First-principles data

Sr₂N₂Cl [C2/c, monoclinic], (001) in-plane biaxial strain of -3% / DFT-r2SCAN / volume: 19.1 Å³ per atom
MgCdGe₂Bi₂As₂ [C2, monoclinic] / PET-OMat-S (machine-learned potential) / volume: 30.5 Å³ per atom
TaV2Mo3 [Cmmm] / PET-MAD-S 1.6 (machine-learned potential) / volume: 15.3 Å³ per atom
CaZn₄S₅ [I4̄m2, tetragonal] / PET-OMAD-S (machine-learned potential) / volume: 21.1 Å³ per atom
RbKNaBi [F4̄3m, cubic] / DFT-PBEsol / volume: 35.6 Å³ per atom
HfV2O7 [Pa-3] / PET-OMAD-S+D3(BJ) (machine-learned potential) / volume: 17.1 Å³ per atom; vs experiment: volume 16.77 Å³/atom (diffraction)
ilmenite-type LiNbO3 [R-3], -1% biaxial strain in the (11-20) plane / DFT-HSE06 / volume: 11.0 Å³ per atom; vs experiment: unstrained LiNbO3 (R-3): volume 11.26 Å³/atom (diffraction)
Ag₅Sn [R32, rhombohedral] / DFT-PBEsol / volume: 17.6 Å³ per atom
Ge₃Si₅ [P4̄3m, cubic] / DFT-r2SCAN / volume: 21.0 Å³ per atom
Sc2TaNbGe2 [P-4m2] / PET-MAD-S 1.6 (machine-learned potential) / volume: 19.1 Å³ per atom
MgMnAu₃Sn [R3m, rhombohedral] / SevenNet-0 (machine-learned potential) (remark: not the ground state) / volume: 19.6 Å³ per atom
Al2TeSe4 [I4/m], at 0.5 GPa / DFT-r2SCAN / volume: 26.2 Å³ per atom
N [Immm] / r²SCAN+D3(BJ) (remark: doubtful: two programs disagree under rev-vdW-DF2) / volume: 19.5 Å³ per atom
Cs₂TiCl₄Br₂ [C2/m, monoclinic] / DFT-r2SCAN / volume: 31.7 Å³ per atom
scheelite-type LuVO₄ [I4₁/a, tetragonal] / mBEEF / volume: 11.4 Å³ per atom; vs experiment: LuVO4 (I41/amd): volume 12.80 Å³/atom (298 K, diffraction)
Cs₂AuI [Fm3̄m, cubic] / DFT-HSE06 / volume: 46.3 Å³ per atom
Ba2STe [R-3m] / PET-OMat-S+D3(BJ) (machine-learned potential) / volume: 37.3 Å³ per atom
Pd₅Pt [P4/mmm, tetragonal] / HISS / volume: 14.9 Å³ per atom
β-GaS [P63/mmc], -1.5% uniaxial strain along [0001] / DFT (LDA) / volume: 20.4 Å³ per atom; vs experiment: unstrained GaS (P63/mmc): volume 21.57 Å³/atom (diffraction)
CaTlO₆I [P312, trigonal] / DFT-r2SCAN / volume: 14.1 Å³ per atom
MgZnK₂F₆ [Fm3̄m, cubic] / DFT-PBEsol / volume: 13.0 Å³ per atom
Rh₄Zn₃Al [I4/mmm, tetragonal] / DFT-r2SCAN / volume: 13.2 Å³ per atom
HfSn₃S₆Se₂ [C2/m, monoclinic] / DFT-r2SCAN / volume: 24.5 Å³ per atom
HgP₂ [I4₁22, tetragonal] / SOGGA / volume: 21.5 Å³ per atom
BaCu₂GeS₃Se [P1, triclinic], (100) in-plane biaxial strain of +2% / DFT-PBEsol / volume: 22.7 Å³ per atom
Ta₂NbW₅ [P4̄m2, tetragonal] / revTPSS / volume: 16.4 Å³ per atom
SrMg₂TeO₆ [R3̄, rhombohedral] / r²SCAN+D4 / volume: 12.6 Å³ per atom
Tl₂Au₂Se₃S [Amm2, orthorhombic], uniaxially strained by -1.2% along [010] / MACE-MPA-0 (machine-learned potential) / volume: 29.4 Å³ per atom
MgCd2ZnTe4 [R3m] / GAM / volume: 36.1 Å³ per atom
SrCuGe [P6₃/mmc, hexagonal], (112̄0) in-plane biaxial strain of +0.8% / DFT (LDA) / volume: 22.3 Å³ per atom
TaIrCu [Cmcm, orthorhombic] / DFT (LDA) / volume: 14.6 Å³ per atom
Hg2Zn3Se4Te [R3m] / DFT-r2SCAN / volume: 26.5 Å³ per atom